* vacancy-ordered double perovskite cesium hexabromozirconate [#225]: HSE06 theoretical E_g^dir 3.94 eV [observed: Cs2ZrBr6 (Fm-3m): optical gap 3.76 eV (nanostructure, UV-visible absorption onset)]
* Nb-Bi compound Nb3Bi2 [#166]: r2SCAN net spin moment 0.0 μ_B/atom
* gadolinium vanadium carbide (GdVC2) [#194]: r2SCAN energy above the lowest-energy combination of other phases 37 meV/atom
* yttrium orthocobaltite [#62]: PET-MAD corrected by r2SCAN+U, by classical dynamics at 300 K linear expansion coefficient α at 300 K from MD with a DFT-corrected force field 8.8 ppm/K
* Mo2Si2N5 [#194]: r2SCAN V/N 10 Å3/atom
* V3O2N [#123]: PBE incompressibility 264 GPa
* Mg3Se5I4 [#5]: HSE06+D3 enthalpy of formation -0.8 eV/atom
* lithium vanadium fluoride (LiV2F6) [#102]: PBE+U theoretical E_gap 0.5 eV
* osmium tungsten silicide (Os2WSi) [#62]: PBE V/N 15 Å3/atom
* sodium thorium iron hydride (NaThFeH5) [#44]: r2SCAN density 6.34 g/cc, energy above the lowest-energy combination of other phases 54 meV/atom, crystal binding energy relative to isolated atoms 3.28 eV/atom
* barium strontium titanium sulfide (BaSr2TiS5) [#140]: r2SCAN+rVV10 mass fraction released as S in the first step 2.8 %
* ScUF8 [P-4]: r2SCAN+U enthalpy of formation -3.9 eV/atom
* BaNd2CuO5 [P4/mbm]: HSE06 (remark: 4f levels left out) theoretical E_g^dir 3.85 eV
* lithium copper oxide (LiCuO2) [#12]: an optimally tuned hybrid (PBE-based) tuned short-range exact-exchange admixture 19.4 %, spread of the Wannier function used for tuning 0.86 Å²
* Tl2CuF4 [P21/c]: r2SCAN density 7.41 g/cc, energy above the lowest-energy combination of other phases 20 meV/atom
* lithium cadmium aluminum sulfide (LiCd2AlS4) [#121]: HSEsol energy above the lowest-energy combination of other phases 3 meV/atom
* iron cobalt arsenide (FeCoAs) [#189]: r2SCAN V/N 12 Å3/atom
* BiFeO3 [Pna21]: r2SCAN largest atomic magnetic moment 3.63 Bohr magnetons, J_s 0.00 T, energy by which FM order is favored over the best competing order -213.4 meV per magnetic atom [observed: BiFeO3 (perovskite, R3c): ordered moment 3.7 μB (for Fe, neutron diffraction); BiFeO3 (rhombohedral perovskite): saturation magnetisation 0.00616 T (weak ferromagnetism of antiferromagnet, polycrystalline film on glass)]
* lithium calcium germanate [#82]: r2SCAN density 3.22 g/cc, energy above the lowest-energy combination of other phases 108 meV/atom, crystal binding energy relative to isolated atoms 4.90 eV/atom
* Fe5SiB2 [I4/mcm]: PBE density 7.00 g/cc, energy above the lowest-energy combination of other phases 6 meV/atom, crystal binding energy relative to isolated atoms 5.56 eV/atom, DOS(E_F) 0.81 per eV per atom
* sodium copper telluride (Na2CuTe2) [#139]: HSE06 theoretical E_gap 0.7 eV
* potassium technetium bromide (K2TcBr6) [#225]: r2SCAN V/N 32 Å3/atom
* Ta2W4GeB [#47]: r2SCAN net spin moment 0.0 μ_B/atom
* ullmannite-type BiIrSe: a Pourbaix diagram (r2SCAN+rVV10, with tabulated energies of ions and oxides) worst-case fractional loss of atoms except O and H by dissolution or volatilisation at pH 7 for potentials from −0.7 to 0.7 V 33 %, PBR based on oxygen-containing solid products at the largest decomposition driving force (pH 7, −0.7 to 0.7 V) 0.0, highest energy above the Pourbaix hull at pH 7 for potentials from −0.7 to 0.7 V 0.39 eV/atom
* gamma-Sr2GeSe4: r2SCAN+rVV10 V/N 29 Å3/atom [observed: volume 28.70 Å³/atom (diffraction)]
* lithium rhodium ruthenium iodide (LiRhRuI6) [#43]: r2SCAN+rVV10 V/N 30 Å3/atom
* chromium vanadium selenide (Cr2V3Se6) [#146], transition: Curie: r2SCAN fit to orders, Monte Carlo Curie point from a fit to magnetic orderings 325 K
* tantalum tungsten boride (Ta2WB2) [#127]: r2SCAN enthalpy of formation -0.7 eV/atom
* potassium lead chloride (KPbCl5) [#155]: HSE06 theoretical E_gap 2.7 eV
* Ta2CBr2 [R-3m]: r2SCAN+rVV10 net spin moment 0.0 μ_B/atom
* BaAuSn2Ge [I4mm]: PBE density 7.88 g/cc, energy above the lowest-energy combination of other phases 6 meV/atom, crystal binding energy relative to isolated atoms 3.50 eV/atom, DOS(E_F) 0.25 per eV per atom
* EuBiO2Br2 [P4mm]: PBEsol PBEsol E_g of the non-f bands at the Hubbard-I valence 2.2 eV